When orthorhombic TaNbAsP (Imm2, no. 44) (-1.2% isotropic strain within the (010) plane) is calculated with GGA-PBEsol, the volume is 16 Å³/atom. When PbHgS2 (R3m) is calculated with optB88-vdW, the volume is 32 Å³/atom. When rock-salt scandium monobismuthide (+1% axial strain in the [111] direction) is calculated with GGA-PBE, the volume is 28 Å³/atom. We ran GGA-PBE on tetragonal HfWSe₅ (I4mm, no. 107) and found that its volume is 41 Å³/atom. We ran GGA-PBE on α-Ta2C (P-3m1) (+1% biaxial strain in the (0001) plane) and found that its volume is 14 Å³/atom. Experiment gives unstrained Ta2C (P-3m1) a volume of 13.77 Å³/atom (293 K, diffraction). When orthorhombic IrNiSi (Amm2, no. 38) is calculated with MACE-MPA-0 (machine-learned potential), the volume is 13 Å³/atom. We ran PET-MAD-S 1.6+D3(BJ) (machine-learned potential) on rhombohedral Li₅NCl₂ (R3̄m, no. 166) and found that its volume is 13 Å³/atom. When MgZnS2 (Cm) (+1.2% biaxial strain in the (001) plane) is calculated with MACE-MPA-0 (machine-learned potential), the volume is 22 Å³/atom. When trigonal YAl₂N₃ (P3m1, no. 156) is calculated with GGA-PBE, the volume is 13 Å³/atom. When rhombohedral RhCo (R3̄m, no. 166) (-0.8% axial strain in the [0001] direction) is calculated with GGA-PBEsol, the volume is 12 Å³/atom. When VSi2 (I4/mmm) is calculated with GGA-PBEsol, the volume is 13 Å³/atom. As measured, VSi2 (P6422) has a volume of 12.82 Å³/atom (diffraction). When orthorhombic MnFe₂Au (Pmm2, no. 25) is calculated with GGA-PBE (remark: not the ground state), the volume is 14 Å³/atom. We ran GGA-PBEsol on tetragonal NbMoO₅ (I4mm, no. 107) and found that its volume is 18 Å³/atom. When cubic LiAg₂Al (Fm3̄m, no. 225) is calculated with LAK, the volume is 17 Å³/atom. In experiments on LiAg2Al (Fm-3m), the volume is 15.74 Å³/atom (diffraction). When rhombohedral ordered In₀.₅Al₁.₅O₃ (R3, no. 146) is calculated with MACE-MPA-0+D3(BJ) (machine-learned potential), the volume is 10 Å³/atom. We ran PET-OMat-S (machine-learned potential) on tetragonal Ba₂ZrTiO₆ (P4/mmm, no. 123) (-0.75% isotropic strain within the (001) plane) and found that its volume is 14 Å³/atom.